crystal, space group, system, functional, remark, result, experiment
CSi3, "R3m, #160", -, PBEsol, -, density of states at the Fermi level 0.214 states/eV per atom; ⟨v_F⟩ 8.109 10⁵ m/s, -
Au4PF, P-43m, -, r²SCANh, -, theoretical VBM–CBM gap 1.37 eV, -
MgCdTe2, "P3m1, #156", at 2 GPa, PBEsol, -, mean atomic volume 32.3 Å^3/atom, -
NiCuAl, "I4mm, #107", -, RPBE, -, mean atomic volume 12.5 Å^3/atom, -
diamond cubic silicon, -, -, PBE0, -, theoretical VBM–CBM gap 2.02 eV, band gap 1.1 eV (crystalline)
Nb2AsP, "Imm2, #44", "uniaxially strained by +3% along [010], zero transverse strain", PBEsol, -, DOS near E_F (about ±0.2 eV) 0.180 states/eV per atom; elastic strain energy 13.26 meV per atom; tension-positive uniaxial stress 8.841 GPa, -
InGa2SbBi2, P3m1, "+1.5% biaxial strain in the (0001) plane, other dimensions held", r2SCAN, -, theoretical VBM–CBM gap 0.00 eV, -
HfNbTi2Si4, "Pmmm, #47", at 5 GPa, PBEsol, -, lattice parameter a 3.586 Å; cell length b 4.340 Å; c-axis length 7.557 Å; density ρ 6.769 g/cm^3; average nearest-neighbor distance ⟨d_NN⟩ 2.592 Å; d_min(Hf–first shell) 2.653 Å, -
Al2B2N3As, "P-6m2, #187", constrained to the Al2B2N3P lattice, rVV10, -, "average nearest-neighbor distance ⟨d_NN⟩ 1.862 Å; ⟨d_NN⟩ (As site, 3-fold coordination) 1.862 Å", -
Pb2ZrTiO6, I4mm, -, SCAN, doubtful, electron effective mass 0.91 m_0, -
cubic perovskite yttrium orthoaluminate, "Pm-3m, #221", -, LDA, -, theoretical minimum direct energy gap 3.414 eV, -
Cd2HfZrO6, "I4/m, #87", -, SevenNet-0 (machine-learned potential), -, lowest q = 0 optical phonon frequency ν_opt (minus sign if imaginary) -206.9 cm^-1, -
ZrTiO4, Cmmm, +3.6% biaxial strain in the (001) plane, PET-MAD-S 1.6 (machine-learned potential), -, mean atomic volume 12.2 Å^3/atom, -
Ba2ZrTiO6, "P4/mmm, #123", -, PET-OMAD-S+D3(BJ) (machine-learned potential), -, mean atomic volume 13.4 Å^3/atom, -
hexagonal titanium diboride, -, -, LDA, -, DOS near E_F (about ±0.2 eV) 0.126 states/eV per atom, -
nickel monoaluminide, "P-3m1, #164", -, r²SCAN+rVV10, -, DOS near E_F (about ±0.2 eV) 0.667 states/eV per atom; ⟨v_F⟩ 3.908 10⁵ m/s, -
Ga3PNSb, "Cm, #8", -, PBEsol, -, density ρ 5.494 g/cm^3; average nearest-neighbor distance ⟨d_NN⟩ 2.151 Å; lattice parameter a 12.56 Å; cell length b 3.726 Å; c-axis length 5.361 Å; lattice parameter β (conventional cell) 115.1 degrees, -
Ga2TeSe, "P3m1, #156", +1.6% uniaxial strain parallel to [11-20], HSE06@PBE, -, theoretical VBM–CBM gap 0.29 eV, "GaTe0.5Se0.5 (alloy, monoclinic, C2/m): band gap 1.8 eV (nanostructure, photoluminescence)"
Nb2V2CN3, "Imm2, #44", -, r2SCAN, -, mean atomic volume 9.9 Å^3/atom, -
tetragonal barium peroxide, -, shear strain of +5.4% between the [001] and [100] directions, PBE, -, lowest q = 0 optical phonon frequency ν_opt (minus sign if imaginary) 129.5 cm^-1; ε_∞ (isotropic average) 3.546; n_∞ (orientational average) 1.883, "unstrained BaO2 (I4/mmm): refractive index 1.85 (at 589 nm, greatest principal value)"
Ba2TiMoO6, "P4/mmm, #123", -3.6% uniaxial strain parallel to [110], PBEsol, -, DOS near E_F (about ±0.2 eV) 0.230 states/eV per atom; elastic strain energy 15.60 meV per atom; tension-positive uniaxial stress -10.82 GPa, -
SrNbSbS6, "P312, #149", -, MACE-MPA-0 (machine-learned potential), -, C44 9.82 GPa, -
HfTi3O8, "Cm, #8", "-3.6% equibiaxial strain in (001), other strain components zero", GFN1-xTB (tight binding), doubtful, electron effective mass 2.34 m_0, -
Ba2Hf2N3Cl3, "P-4m2, #115", -, PBE, -, ΔH_f -1.36 eV atom⁻¹, -